Simulation summary

NaTlIrF6 [P-31c] was studied in r2SCAN shifted to the HSE06 gap, where its refractive index perpendicular to the c axis at 589 nm equals 1.65 and its real part of the refractive index for E ∥ c at 589 nm equals 1.68. Within r2SCAN, rhombohedral Rb2Mo9S11 [R-3c, no. 167] is found to have a volume of 21.0 Å^3/atom. Experimentally, it has a volume of 20.64 Å³/atom (293 K, diffraction). Within r2SCAN+rVV10, monoclinic RbTlAgI3 [P2_1/m, no. 11] is found to have an average Rb Bader charge of 0.82 e, an average Tl Bader charge of 0.62 e, an average Ag Bader charge of 0.31 e and an average I Bader charge of -0.58 e. HfTiRh2Sb2 [Pm] was studied in r2SCAN, where its 5d orbital population per Hf atom (occupied states) equals 2.9, its mean energy of the filled hafnium 5d states measured from the valence band edge equals -2.47 eV, its 3d orbital population per Ti atom (occupied states) equals 2.8, its mean energy of the filled titanium 3d states measured from the valence band edge equals -1.70 eV, its 4d orbital population per Rh atom (occupied states) equals 8.4 and its mean energy of the filled rhodium 4d states measured from the valence band edge equals -2.96 eV. monoclinic uranium pentoxide (U2O5) [C2/c, no. 15] was studied in r2SCAN+U, where its net spin moment equals 0.00 Bohr magnetons per atom. Within r2SCAN, Sc5Ru4Rh [P4/mmm] is found to have a zz component of the Rh electric-field-gradient tensor in its principal axis system of -1.68 ×10²¹ V/m² and a quadrupole asymmetry parameter for rhodium of 0.00. Within r2SCAN, tetragonal ordered Mg0.5Zn0.5Zr3 [P4/mmm, no. 123] is found to have a small-sphere absorption in water over the 400–700 nm range of 15 μm²/μm³ and a small-sphere absorption in water over the 700–1350 nm range of 4.0 μm²/μm³. trigonal Co2PaO6 [P-31m, no. 162] was studied in r2SCAN+U, where its hole effective mass mh* in the (001) plane equals 2.7 m0 and its c-axis hole mass mh,c equals 2.7 m0. Within r2SCAN+rVV10, triclinic C20H15ClN2O [P-1, no. 2] is found to have a 2p orbital population per C atom (occupied states) of 2.7, a mean energy of the filled carbon 2p states measured from the valence band edge of -4.93 eV, a 1s orbital population per H atom (occupied states) of 0.7, a mean energy of the filled hydrogen 1s states measured from the valence band edge of -5.93 eV, a 2p orbital population per O atom (occupied states) of 4.6 and a mean energy of the filled oxygen 2p states measured from the valence band edge of -3.05 eV. trigonal TlZnRuCl6 [P312, no. 149] was studied in r2SCAN+rVV10, where its magnitude of e²qQ/h at the Cl site equals 27.2 MHz and its position of the highest-frequency peak in the chlorine NQR spectrum equals 15.3 MHz. Within r2SCAN, orthorhombic InRh3O6 [Cmmm, no. 65] is found to have an In 5s PDOS at EF (states/eV/In atom) of 0.017, an In 5p PDOS at EF (states/eV/In atom) of 0.064, a Rh 4d PDOS at EF (states/eV/Rh atom) of 1.04 and an O 2p PDOS at EF (states/eV/O atom) of 0.22. hexagonal Ba5Re3O15Cl [P6_3cm, no. 185] was studied in r2SCAN, where its CBM effective mass equals 33.00 m0. Within r2SCAN, La3CoZn [C2/m] is found to have an elastic stiffness C44 of 18.9 GPa, an elastic stiffness C55 of 13.7 GPa, an elastic stiffness C66 of 13.8 GPa, an elastic stiffness C15 of -1.8 GPa, an elastic stiffness C25 of -0.2 GPa and an elastic stiffness C35 of -1.6 GPa. Within r2SCAN, orthorhombic Sr2InSn6 [Immm, no. 71] is found to have a magnitude of e²qQ/h at the In site of 411 MHz and a position of the highest-frequency peak in the indium NQR spectrum of 68.1 MHz. Within r2SCAN, TaVPt6 [P4/mmm] is found to have a volume of 15.3 Å^3/atom. monoclinic ordered Ba0.5Sr0.5Mg [Cm, no. 8] was studied in r2SCAN, where its perceptual lightness L* equals 81, its colour parameter a* equals 0.00, its yellowness (b*) equals 3 and its colour coordinate C* (CIELAB) equals 3. orthorhombic ScAu2In2 [Pmmn, no. 59] was studied in r2SCAN, where its DOS at the Fermi level (SOC included) equals 0.27 per eV per atom. tetragonal Cu2BeSnTe4 [I-4, no. 82] was studied in r2SCAN+rVV10, where its Pugh ratio (K/G) equals 2.06, its vl equals 3.96 km s⁻¹, its shear wave velocity equals 2.15 km s⁻¹, its Debye sound velocity vD equals 2.40 km s⁻¹, its Debye characteristic temperature equals 239 K and its minimum lattice thermal conductivity κ_min equals 0.51 W m⁻¹ K⁻¹. Within r2SCAN, Zr3Ru4Al [Pmmm] is found to have a perceptual lightness L* of 75, a colour parameter a* of 1, a yellowness (b*) of -1 and a colour coordinate C* (CIELAB) of 2. rhombohedral CsHoIn2Br6 [R3, no. 146] was studied in r2SCAN+rVV10 (remark: 4f levels left out), where its E_above_hull equals 71 meV atom⁻¹ and its ρ equals 4.43 g/cm^3. Within r2SCAN+rVV10 shifted to the HSE06 gap, monoclinic AgPbBrCl2 [P2_1/m, no. 11] is found to have a n(0) of 2.14, a high-frequency relative permittivity of 4.57, an index of refraction n for 589 nm light of 2.22, a double refraction at long wavelengths of 0.055, an optical anisotropy Δn (589 nm) of 0.065 and a Vd of 19. cubic ScTiRhPt [F-43m, no. 216] was studied in r2SCAN, where its wavelength of the reflectance dip equals 510 nm and its reflectivity at the dip equals 30 %. Within r2SCAN+rVV10, trigonal NiPtBi [P-3m1, no. 164] (remark: metallic, and in good metals electrons carry most of the heat) is found to have a Pugh ratio (K/G) of 2.41, a vl of 2.83 km s⁻¹, a shear wave velocity of 1.46 km s⁻¹, a Debye sound velocity vD of 1.64 km s⁻¹, a Debye characteristic temperature of 181 K and a minimum lattice thermal conductivity κ_min of 0.44 W m⁻¹ K⁻¹. cubic Fr2KPbF6 [Fm-3m, no. 225] was studied in HSE06, where its largest sphere-integrated Pb moment magnitude equals 0.19 Bohr magnetons and its largest sphere-integrated F moment magnitude equals 0.10 Bohr magnetons.